Simulation summary

[r2SCAN meta-GGA] B2 GdCu(110), 9.7 Å thick film: magnetization M = 3.78 μ_B/atom
[r2SCAN meta-GGA] Fe₂In₃GaSe₈ (C2): magnetization M = 0.57 μ_B/atom
[PBEsol+SOC] Pr₂Pt₂In(100) (P4/mbm), 3.9 Å thick film: magnetization M = 0.99 μ_B/atom
[DFT (PBEsol)] Co₄NiCu₂(11-20) (R3m), 6.1 Å thick film: magnetization M = 1.10 μ_B/atom
[rVV10+U] PrCuSb₂ (P4/nmm): magnetization M = 0.50 μ_B/atom [observed: saturation moment per atom 0.35 μB (layered tetragonal, single crystal, in a saturating field, along c, 3 K, SQUID magnetisation)]
[HSE12s] YCr₂O₆(10-11) (P-31m), 12.7 Å thick film: magnetization M = 0.33 μ_B/atom
[DFT (PBEsol)] Cs₄IrO₄(010) (C2/m), 10.0 Å thick film: magnetization M = 0.32 μ_B/atom
[HSEsol] Zr₅RuCo₄(110) (P4/mmm), 9.0 Å thick film: magnetization M = 0.29 μ_B/atom
[DFT (PBEsol)] HfZr2Ag, (110) film, about 9 Å thick, with Ti for the outermost Zr: magnetization M = 0.34 μ_B/atom
[r²SCAN+rVV10] LaCoGeN(100) (P4/nmm), 5.7 Å thick film: magnetization M = 0.36 μ_B/atom
[SOGGA] chromium(III) nitride(100) (I4/m), 11.2 Å thick film: magnetization M = 0.12 μ_B/atom
[MS0] LiCrSe₂(11-20) (P-3m1), 10.9 Å thick film: magnetization M = 0.75 μ_B/atom
[DFT-LDA] CrCo5, (100) film, about 7 Å thick ({110} on the underlying cubic axes) (remark: doubtful): magnetization M = 0.84 μ_B/atom
[PBEsol+SOC] Fe (P6/mmm): magnetization M = 0.00 μ_B/atom [observed: Fe (cubic): saturation moment per atom 2.23 μB]
[HSE06 hybrid DFT] Co3PdNi2 (P3m1), (11-20) surface, 3.8 Å film: magnetization M = 1.42 μ_B/atom
[HISS] γ-manganese(IV) oxide(001) (C2/m), 6.0 Å thick film (remark: not the ground state): magnetization M = 1.00 μ_B/atom
[BEEF-vdW] BaSrLa₂Co₄O₁₀ (I4/mmm): magnetization M = 0.58 μ_B/atom
[r2SCAN meta-GGA] TiTa₄Mn₅(110) (P4/mmm), 4.3 Å thick film (remark: doubtful): magnetization M = 0.82 μ_B/atom
[DFT (PBEsol)] PtFeO₂, film with its surfaces parallel to the (11-20) planes, approximately 8 Å thick, indexed in the unit cell of the ordered structure: magnetization M = 0.44 μ_B/atom
[r2SCAN meta-GGA] Ta2W, (110) film, about 9 Å thick ({611} on the underlying cubic axes), with Mn for the outermost W: magnetization M = 0.37 μ_B/atom
[r2SCAN meta-GGA] Fe₃Co₈Ni₂ (C2/m): magnetization M = 1.83 μ_B/atom
[HISS] PdNi₄ (I4/mmm): magnetization M = 0.76 μ_B/atom
[r2SCAN meta-GGA] MnRuCoGa(110) (F-43m), 8.2 Å thick film: magnetization M = 1.23 μ_B/atom
[DFT-LDA] VPd6CuAu (Cm): magnetization M = 0.06 μ_B/atom